Q: What does PBEsol give for CdO (cadmium(II) oxide) in Fm-3m, #225?
A: The volume is 12.9 Å³ per atom.
In the lab, it shows a volume of 12.94 Å³/atom (diffraction).

Q: What does r2SCAN give for YGe2 in I41/amd (+2% biaxial strain in the (001) plane)?
A: The volume is 22.2 Å³ per atom.